Calculated properties

According to r2SCAN+U+rVV10, CsCdFe2Cl8 in P-1 has a formation energy from the elements of -1.4 eV per atom. At the DFT (r2SCAN) level, Sr4PdPt3 in Pmm2 shows an interband contribution to ε2 at 3 eV of 11 and an interband contribution to ε2 at 5 eV of 5.3. At the DFT (r2SCAN) level, K3ErOs2O9 in P-3m1 (remark: 4f levels left out) shows a N(EF) including spin-orbit coupling of 0.24 per eV per atom. At the r2SCAN+rVV10 level, BaSn2Bi3 in Pmmn shows a bare plasma frequency ωpl of 3.43 eV, a vF,rms of 6.63 ×10⁵ m/s, a ρ0λ product of 30.7 ×10⁻¹⁶ Ω m², a ħω_p,min of 1.38 eV, a highest plasma frequency ωp in any direction of 4.67 eV and a product of resistivity and electron mean free path along the most favourable axis of 18.9 ×10⁻¹⁶ Ω m². At the DFT (r2SCAN) level, Ba3WO6 in P21/c shows a K/μ of 3.25, a speed of longitudinal sound waves of 4.66 km/s, a transverse sound velocity of 2.18 km/s, a mean sound speed of 2.45 km/s, a θD of 284 K and a κ_min of 0.76 W/(m·K). At the r2SCAN+U level, AgNi2IrO6 in R3 shows a distance between the nearest iridium and oxygen atoms of 1.92 Å, a distance between the nearest nickel and oxygen atoms of 1.99 Å and a distance between the nearest silver and oxygen atoms of 2.17 Å. At the r2SCAN shifted to the HSE06 gap level, LaSF in P-6m2 shows a long-wavelength refractive index of 2.25, a high-frequency dielectric constant of 5.08, an optical constant n at 589 nm of 2.37, a long-wavelength Δn of 0.064, a 589 nm birefringence of 0.068 and a threshold energy for direct absorption of 1 per micrometer of 2.59 eV. Measurements on LaSF (P4/nmm) find a refractive index of 2.06 (at 589 nm, middle principal value). According to DFT (r2SCAN), YPt3Al5 in Pnma has a ρλ product along the least favorable axis of 37.3 ×10⁻¹⁶ Ω m². At the DFT (r2SCAN) level, Hf4ZnSnC2 in P-6m2 shows a CIE 1976 lightness of 76, a redness (a*) of 2, a CIE 1976 b* coordinate of 9 and a CIELAB chroma C* of 9. At the r2SCAN+rVV10 level, Na2LiPSe4 in I-4 shows an ab-plane hole mass of 1.5 m_e and a mh* (∥ c) of 0.74 m_e. At the DFT (r2SCAN) level, AlS in Pnnm shows a calculated direct gap Eg^dir of 2.19 eV. At the DFT (r2SCAN) level, Cu3Au12In in P4/mmm shows an interband contribution to ε2 at 3 eV of 9.6 and an interband contribution to ε2 at 5 eV of 5.0. At the r2SCAN shifted to the HSE06 gap level, SrPdF6 in R-3 shows a threshold energy for direct absorption of 1 per micrometer of 4.45 eV, a calculated absorption onset relative to the band gap of 0.09 eV, a threshold energy for direct absorption of 10 per micrometer of 4.74 eV, a direct absorption coefficient at 589 nm of 0.00 per μm and a photovoltaic efficiency limit of a 0.5 μm film from direct optical transitions of 0.0 %. According to r2SCAN + spin-orbit coupling, Ba3PdSn2O9 in P-3m1 has a SOC-induced valence-band spin splitting of 0.00 meV, a VB spin-splitting coefficient α of 0.00 eV Å, a conduction-band spin splitting of 0.00 meV and a linear spin-splitting coefficient of the conduction band of 0.00 eV Å. At the DFT (r2SCAN) level, LuMn6Ge6 in P6/mmm shows an average volume per atom of 14 Å³ per atom. In experiments on it, the volume is 14.62 Å³/atom (diffraction). According to DFT (r2SCAN), Fe3Pd4Cu2 in C2/m has a Fe 3d partial density of states at the Fermi level per eV per Fe atom of 0.80, a Pd 4d partial density of states at the Fermi level per eV per Pd atom of 0.25 and a Cu 3d partial density of states at the Fermi level per eV per Cu atom of 0.088.